Computed values

1. Ti2VPtN (space group P4/mmm), -1.5% biaxial strain in the (110) plane, other dimensions held: GGA-PBEsol DOS within ~0.2 eV of EF 0.666 states/eV per atom, strain-induced change in total energy 11.05 meV/atom, avg. in-plane stress (+ = tension) -9.048 GPa
2. MoNbW3 (space group Fmm2), +3% [010] uniaxial strain: r²SCAN (remark: doubtful) strain-induced change in total energy 12.97 meV/atom
3. C2KO6Sc (space group R-3): r²SCAN 50th-percentile optical transition energy 10.69 eV
4. InSb2Sn (space group P4/mmm), (001) biaxial strain, ε = -3%: r²SCAN avg. in-plane stress (+ = tension) -5.564 GPa
5. Ni3Pd (space group Imm2), moments aligned ferromagnetically: r²SCAN (remark: doubtful: it includes the strain energy of another functional's geometry) formation energy from the elements 0.09 eV/atom
6. AgHf2N3 (space group P-3m1), on the lattice of NaHf2N3: GGA-PBEsol mean NN distance 2.212 Å, ⟨d⟩ from the Ag site to its 6 NNs 2.595 Å
7. BN2Sc (space group P2_1/m): SOGGA DOS within ~0.2 eV of EF 0.355 states/eV per atom
8. AgAuInNi (space group P3m1): PET-OMat-S (machine-learned potential) G_VRH 20.60 GPa, E_VRH 57.52 GPa, stiffness matrix element C11 98.36 GPa, stiffness matrix element C12 76.23 GPa, stiffness matrix element C13 91.00 GPa, stiffness matrix element C33 167.4 GPa
9. Mo2NiW (space group P4/mmm): EAM (force field) V/N 15.6 Å^3/atom
10. LaYScGaC (space group Pmmm): WC DOS within ~0.4 eV of EF 0.582 states/eV per atom
11. CaSc2TiP4 (space group P2/m): r²SCAN computed electronic band gap 0.00 eV
12. Ba2NiO6Pt (space group Fm-3m): MACE-MPA-0 (machine-learned potential) bulk modulus B0 114 GPa
13. B2O7Pb2Si (space group P-42_1m): r²SCAN directionally averaged hole effective mass (harmonic mean) 1.836 m₀
14. ordered Na2CuI2.5Cl0.5 (space group C2/m): HSE formation energy from the elements -1.09 eV/atom
15. AuCu2GaHf4 (space group R-3m): MACE-MPA-0 (machine-learned potential) V/N 17.9 Å^3/atom
16. Ag2Au (space group P-3m1): r2SCAN-L formation energy from the elements -0.04 eV/atom
17. MoSeTe (space group P1): rev-vdW-DF2 DOS within ~0.4 eV of EF 0.333 states/eV per atom
18. HgMg2SeTe2 (space group C222): optB88-vdW computed smallest valence-to-conduction band gap at the same k-point 0.298 eV
19. CoHfNbSi2 (space group C2/m), (010) biaxial strain, ε = +3%: r²SCAN V/N 15.1 Å^3/atom
20. Cd3Mg3S4Se2 (space group P3m1), (0001) biaxial strain, ε = +1.5%: GLLB-SC directionally averaged hole effective mass (harmonic mean) 0.572 m₀
21. AlN4Sc2Y (space group Cmm2): r²SCAN directionally averaged hole effective mass (harmonic mean) 0.576 m₀, energy per atom referenced to the P4mm atomic arrangement -34.02 meV/atom
22. ZrGe5P8 (space group I-4): r²SCAN V/N 19.7 Å^3/atom
23. Bi2MgO6 (space group C2/m): r²SCAN calculated density 7.265 g/cm3, mean NN distance 2.022 Å, a-axis lattice constant 10.50 Å, cell length b 4.000 Å, c 6.648 Å, β (conventional cell) 118.2 °
24. GePbPt10 (space group Pmmm), fixed Pt10SnPb cell: r2SCAN+rVV10 DOS within ~0.4 eV of EF 0.789 states/eV per atom
25. ClISc (space group P1), P1-ordered: MACE-MPA-0 (machine-learned potential) (remark: doubtful: it includes the strain energy of another functional's geometry) energy per atom referenced to the C2/m atomic arrangement -4.144 meV/atom
26. CsO6SW (space group P312): r²SCAN V/N 16.0 Å^3/atom
27. Hf2ZrCo (space group Cmc21), -2.4% uniaxial strain along [100], other dimensions held: GGA-PBEsol DOS within ~0.2 eV of EF 1.066 states/eV per atom, strain-induced change in total energy 6.240 meV/atom, uniaxial stress (tension positive) -4.810 GPa
28. C18H12 (space group C2/c): PET-MAD-S 1.6+D3(BJ) (machine-learned potential) formation energy from the elements -0.02 eV/atom [experiment: formation enthalpy = 145 kJ/mol, or 0.0502 eV/atom (298.15 K, combustion calorimetry)]
29. CoC4N2H4Br2 (space group Cmmm): r2SCAN+rVV10 V/N 12.3 Å^3/atom
30. PtRh5 (space group P-62m): r2SCAN-L V/N 14.4 Å^3/atom
31. BeZn3S3Se (space group Cm): PET-OMAD-S+D3(BJ) (machine-learned potential) bulk modulus B0 81 GPa
32. ordered Hg0.25Zn0.75Se0.125S0.125Te0.75 (space group Cm): Stillinger-Weber (force field) min. optical phonon freq. at Γ (imag. as negative) 36.99 cm^-1